Simulation summary

1. tetragonal Pd$_6$Si [P4/mmm], at 4 GPa: LDA volume per atom 14.1 Å3/atom
2. Pb4V3O10 [I4/mmm]: SevenNet-0 (machine-learned potential) volume per atom 13.3 Å3/atom
3. tetragonal SbH$_4$Br [P4/nmm]: PET-MAD-S 1.6+D3(BJ) (machine-learned potential) volume per atom 15.2 Å3/atom
4. CsCl-type YMg: MS-B86bl volume per atom 28.1 Å3/atom [lab value: volume 27.65 Å³/atom (diffraction)]
5. tetragonal Ni$_3$Pt$_4$Pd [I4/mmm], +1% biaxial strain in the (110) plane: EAM (force field) volume per atom 13.3 Å3/atom
6. tetragonal In$_3$Ir$_4$Fe [P4/mmm]: LDA volume per atom 15.3 Å3/atom
7. tetragonal ordered Sn$_{0.25}$Ge$_{0.75}$ [I$\bar{4}$2d]: PET-OMat-S (machine-learned potential) volume per atom 26.9 Å3/atom
8. Sr2NiO2ClI [I4mm]: PET-OMat-S (machine-learned potential) (remark: doubtful: it relaxed to a cell whose proportions differ from the given one's by over 8%) volume per atom 21.4 Å3/atom
9. monoclinic MoVTi$_3$C$_5$ [Cm]: PET-OMat-S (machine-learned potential) volume per atom 9.9 Å3/atom
10. CdSn2O2I2 [C2/m]: r²SCAN+rVV10 volume per atom 25.0 Å3/atom
11. cubic SnCuAu$_2$ [Fm$\bar{3}$m]: PBEsol volume per atom 17.4 Å3/atom
12. monoclinic TiGa$_4$O$_8$ [C2/m], at 6 GPa: PET-OMat-S (machine-learned potential) volume per atom 11.2 Å3/atom
13. trigonal Hg$_3$PbSSe$_3$ [P3m1]: r²SCAN volume per atom 30.9 Å3/atom
14. orthorhombic TaHf$_2$Si$_2$Ge [Cmmm]: r²SCAN volume per atom 17.1 Å3/atom
15. orthorhombic Au$_2$Nb [Immm]: PBEsol volume per atom 16.8 Å3/atom [lab value: Au2Nb (P6/mmm): volume 16.89 Å³/atom (diffraction)]
16. pyrite-type GeN$_2$, -1% uniaxial strain along [111]: r²SCAN volume per atom 8.5 Å3/atom
17. tetragonal U$_3$Si [I4/mcm]: HSE06 volume per atom 18.6 Å3/atom [lab value: volume 19.77 Å³/atom (diffraction)]
18. rhombohedral ordered LiCdP$_{0.5}$Sb$_{0.5}$ [R3m]: r²SCAN volume per atom 21.8 Å3/atom
19. MgLaLuO4 [Aem2], at 2 GPa: PBEsol volume per atom 12.5 Å3/atom
20. monoclinic ordered Ga$_{0.8}$Al$_{0.2}$Sb [Cm], +1.5% uniaxial strain along [0001]: r²SCAN volume per atom 29.3 Å3/atom
21. monoclinic FeCaOTe [P2$_1$/m], +2% biaxial strain in the (001) plane: r²SCAN volume per atom 21.2 Å3/atom
22. BaMn2As2O [P4/mmm], spins parallel: LDA volume per atom 17.0 Å3/atom
23. cubic AlCuPtSc [F$\bar{4}$3m]: PBEsol volume per atom 15.1 Å3/atom
24. Au, -1.2% uniaxial strain along [110]: PET-OMat-S (machine-learned potential) volume per atom 17.9 Å3/atom [lab value: unstrained Au (Fm-3m): volume 16.88 Å³/atom (293 K, diffraction)]